rhombohedral barium titanate (R3m), +3% (0001) biaxial strain by PBEsol => a 5.827 Å, unit-cell parameter c 6.902 Å, density ρ 5.723 g/cm3, mean nearest-neighbour distance 2.052 Å, smallest first-neighbour distance of oxygen 1.871 Å, longest O–neighbour distance in the first coordination sphere 1.871 Å [measured: unstrained BaTiO3 (R3m): a = 5.655, c = 6.955 Å (diffraction); unstrained BaTiO3 (phase II): density 6.02 g/cm³ (calculated density, as from X-ray cell)]
trigonal ordered In$_{0.5}$Ga$_{0.5}$S$_{0.25}$Se$_{0.75}$ (P3m1), +1.5% (0001) biaxial strain by PBE+D3(BJ) => a 3.911 Å, unit-cell parameter c 16.13 Å, density ρ 4.957 g/cm3, mean nearest-neighbour distance 2.552 Å, smallest first-neighbour distance of sulfur 2.540 Å, longest S–neighbour distance in the first coordination sphere 2.540 Å
trigonal ordered Hf$_{0.5}$Zr$_{0.5}$SSe (P-3m1), ε_[1-100] = +2%, uniaxial by PBE+D3(BJ) => a 3.727 Å, unit-cell parameter c 11.75 Å, density ρ 5.849 g/cm3, mean nearest-neighbour distance 2.613 Å, smallest first-neighbour distance of selenium 2.659 Å, longest Se–neighbour distance in the first coordination sphere 2.674 Å
tetragonal NiCoIr$_{10}$Mg$_4$B$_4$ (P4/m) by PBEsol => a 9.314 Å, unit-cell parameter c 2.887 Å, density ρ 14.46 g/cm3, mean nearest-neighbour distance 2.276 Å, smallest first-neighbour distance of cobalt 2.544 Å, longest Co–neighbour distance in the first coordination sphere 2.544 Å
WMoO6 (P21), -0.75% uniaxial strain along [010] by PBEsol => a 3.905 Å, unit cell dimension b 7.427 Å, unit-cell parameter c 7.588 Å, density ρ 5.671 g/cm3, mean nearest-neighbour distance 1.770 Å, smallest first-neighbour distance of tungsten 1.766 Å
orthorhombic PtNiSi$_2$ (platinum nickel silicide) (Pmc2$_1$), under 10 GPa pressure by PBEsol => a 3.393 Å, unit cell dimension b 5.688 Å, unit-cell parameter c 5.269 Å, density ρ 10.12 g/cm3, mean nearest-neighbour distance 2.285 Å, smallest first-neighbour distance of silicon 2.256 Å
cubic Cr$_4$Pt$_2$B (chromium platinum boride) (Fd-3m) by PBE => a 11.29 Å
MnS (R-3m), -1.2% biaxial strain in the (0001) plane by PBEsol => a 3.536 Å, unit-cell parameter c 8.751 Å, density ρ 4.573 g/cm3, mean nearest-neighbour distance 2.509 Å, smallest first-neighbour distance of manganese 2.509 Å, longest Mn–neighbour distance in the first coordination sphere 2.509 Å [measured: unstrained MnS (cubic, Fm-3m): density 3.99 g/cm³ (theoretical density)]
orthorhombic NiCo$_2$B (nickel cobalt boride) (Pnma), +2.25% (001) biaxial strain by PBEsol => a 5.270 Å, unit cell dimension b 6.675 Å, unit-cell parameter c 4.198 Å, density ρ 8.428 g/cm3, mean nearest-neighbour distance 2.024 Å, smallest first-neighbour distance of nickel 2.015 Å
orthorhombic CoMoSi$_4$ (cobalt molybdenum silicide) (Cmmm) by PBEsol => a 4.443 Å, unit cell dimension b 7.622 Å, unit-cell parameter c 4.497 Å, density ρ 5.827 g/cm3, mean nearest-neighbour distance 2.517 Å
tetragonal Cs$_2$KCrF$_7$ (cesium potassium chromium fluoride) (P4/mbm) by PBE+U => a 8.407 Å, unit-cell parameter c 6.335 Å
tetragonal RuNb by PBEsol (remark: doubtful: the k-mesh, or the interpolation on it, may be too coarse) => a 3.041 Å, unit-cell parameter c 3.348 Å [measured: a = 3.053, c = 3.408 Å (diffraction)]
cubic YFeNi$_4$Se$_8$ (yttrium iron nickel selenide) (F-43m), under 6 GPa pressure by PBE => a 10.24 Å, density ρ 6.246 g/cm3, mean nearest-neighbour distance 2.407 Å, smallest first-neighbour distance of iron 2.388 Å, longest Fe–neighbour distance in the first coordination sphere 2.388 Å, volume change -7.441 %
rhombohedral AlB$_4$N$_5$ (R3m) by PBE => a 2.681 Å, unit-cell parameter c 33.03 Å, density ρ 3.398 g/cm3, mean nearest-neighbour distance 1.576 Å
orthorhombic NbTi$_3$Si$_2$C$_2$ (Pmmm), under 16 GPa pressure by r2SCAN => a 3.349 Å, unit cell dimension b 4.479 Å, unit-cell parameter c 6.435 Å, density ρ 5.448 g/cm3, mean nearest-neighbour distance 2.315 Å, average distance from the C site to its 12 nearest neighbors 2.625 Å
fluorite-type purple plague, under 16 GPa pressure by PBEsol => a 5.789 Å, density ρ 8.591 g/cm3, mean nearest-neighbour distance 2.507 Å, smallest first-neighbour distance of gold 2.507 Å, longest Au–neighbour distance in the first coordination sphere 2.507 Å, volume change -10.24 % [measured: AuAl2 (C1 (fluorite or antifluorite type), Fm-3m) at ambient pressure: a = 5.99 Å; AuAl2 (fcc, Fm-3m) at ambient pressure: density 7.71 g/cm³ (X-ray density from lattice constant)]
tetragonal YSc$_2$InN$_4$ (yttrium scandium indium nitride) (I4/mmm) by PBEsol => a 4.637 Å, unit-cell parameter c 9.201 Å, density ρ 5.869 g/cm3, mean nearest-neighbour distance 2.300 Å
orthorhombic CoVS$_4$ (cobalt vanadium sulfide) (Cmmm) by LDA => a 7.419 Å, unit cell dimension b 7.560 Å, unit-cell parameter c 3.282 Å, density ρ 4.296 g/cm3, mean nearest-neighbour distance 2.204 Å
cubic strontium hydride fluoride (SrHF) (F-43m) by PBEsol => a 5.772 Å, density ρ 3.718 g/cm3, mean nearest-neighbour distance 2.499 Å, smallest first-neighbour distance of strontium 2.499 Å, longest Sr–neighbour distance in the first coordination sphere 2.499 Å
TaNbSe5 (Cmcm) by r2SCAN => a 9.629 Å, unit cell dimension b 11.89 Å, unit-cell parameter c 9.646 Å, density ρ 4.023 g/cm3, mean nearest-neighbour distance 2.437 Å, smallest first-neighbour distance of niobium 2.404 Å
orthorhombic ZnNa$_2$Si$_2$O$_6$ (Fdd2), ε_[010] = +2.25%, uniaxial by PBE => a 7.187 Å, unit cell dimension b 22.14 Å, unit-cell parameter c 7.466 Å, density ρ 2.946 g/cm3, mean nearest-neighbour distance 1.788 Å, smallest first-neighbour distance of zinc 1.964 Å [measured: ZnNa2Si2O6 (Fdd2): a = 7.12, b = 21.503, c = 7.4 Å (diffraction, on the paper's own axes); unstrained ZnNa2Si2O6 (zinc chkalovite, Fdd2): density 3.1 g/cm³]
rhombohedral ordered In$_{1.5}$Ga$_{0.5}$S$_3$ (R3), +3% (0001) biaxial strain by r2SCAN => a 6.690 Å, unit-cell parameter c 17.03 Å, density ρ 4.579 g/cm3, mean nearest-neighbour distance 2.543 Å, smallest first-neighbour distance of indium 2.586 Å, longest In–neighbour distance in the first coordination sphere 2.773 Å
Hf2Ti5N7 (C2/m), C2/m order with 52% unlike pairs by r2SCAN => a 9.690 Å, unit cell dimension b 4.335 Å, unit-cell parameter c 6.859 Å, density ρ 8.086 g/cm3, mean nearest-neighbour distance 2.142 Å, angle between the a and c axes of the conventional cell 98.16 deg
AlZr$_2$N MAX phase by PBEsol => a 3.223 Å, unit-cell parameter c 14.31 Å, density ρ 5.762 g/cm3, mean nearest-neighbour distance 2.429 Å